1. monoclinic Ag<sub>2</sub>O<sub>4</sub>SiZn in No. 7: r2SCAN atomic volume 13.0 Å^3/atom [measured: volume = 12.98 Å³/atom (diffraction)]
2. Ga3SiCN3 in Pm: r2SCAN optical dielectric constant 5.62, wavenumber of the lowest optical phonon at the Γ point 148 cm-1, top of the phonon spectrum at Γ with the LO–TO correction applied 894 cm-1, mean infrared-active phonon frequency 542 cm-1
3. tetragonal intermetallic CaMg<sub>4</sub>Cd<sub>2</sub> in No. 136: r2SCAN with the coupling to phonons γ (r2SCAN, with SOC correction if any) 11.43 mJ/(mol K²)
4. paraelectric LiO<sub>3</sub>Ta(01-12) surface: r2SCAN γ<sub>surf</sub> 1.29 J m⁻²
5. orthorhombic AsBaCuFO<sub>4</sub> in No. 19, temperature: 100: r2SCAN+U four-phonon scattering fraction for heat-carrying modes at 100 K from the Boltzmann transport equation with r2SCAN+U 5.8 %, MFP above which phonons contribute half of κ<sub>L</sub> at 100 K from the Boltzmann transport equation with r²SCAN+U 77.5 nm
6. tetragonal Ag<sub>2</sub>SiTe<sub>4</sub>Zn in No. 82: AMSET without the carriers' screening of phonons (r2SCAN's bands fitted to HSE06's, with spin-orbit coupling) Fröhlich scattering fraction for electrons in the impurity-free crystal at 300 K 92 %, n-type power factor anisotropy at 300 K (AMSET, best-axis peak over worst-axis value at the same doping) 1.6, maximum n-type power factor along the best axis at 300 K (AMSET) 9.5 μW/(cm K²), σ (AMSET, n<sub>e</sub> = 10¹⁹ cm⁻³, T = 300 K) 404 S/cm, AMSET-calculated mobility at 300 K for an electron concentration of 10¹⁹ cm⁻³ 252 cm² V⁻¹ s⁻¹
7. orthorhombic intermetallic NiPdSn<sub>2</sub> in No. 26: isotropic Eliashberg theory in r2SCAN isotropic Eliashberg T<sub>c</sub> (r2SCAN) 0.0 K
8. SrCeO3 in Pnma, (121) surface: PBEsol ionization potential (IP) 5.32 eV
9. chalcopyrite GaLiTe<sub>2</sub> in No. 122: r2SCAN atomic volume 30.1 Å^3/atom
10. tetragonal intermetallic CaHfPt<sub>2</sub> in No. 123: r2SCAN crystal density 12.67 g/cm³, decomposition energy (negative if stable) 9 meV atom⁻¹, cohesive energy (E<sub>coh</sub>) 6.06 eV atom⁻¹, density of states at the Fermi level 0.52 per eV per atom
11. BiAsTe3 in P21/m: r2SCAN+rVV10 K<sub>0</sub> 30 GPa
12. rhombohedral Ca<sub>3</sub>GeN<sub>3</sub> in No. 148, temperature: 300: PBEsol κ<sub>L</sub> in the highest-conductivity direction (BTE, PBEsol, 300 K) 6.34 W/m·K, κ<sub>l</sub>,avg (300 K, isotopically pure, BTE, PBEsol) 6.22 W/m·K, four-phonon scattering fraction for heat-carrying phonons at 300 K (BTE, PBEsol) 4.4 %, phonon mean free path at 50% cumulative lattice thermal conductivity at 300 K (BTE, PBEsol) 50.0 nm, PBEsol lattice thermal conductivity κ<sub>a</sub> at T = 300 K from the Peierls–Boltzmann equation 6.34 W/m·K, b-axis lattice thermal conductivity κ<sub>lat</sub> at 300 K (PBEsol, phonon BTE) 6.34 W/m·K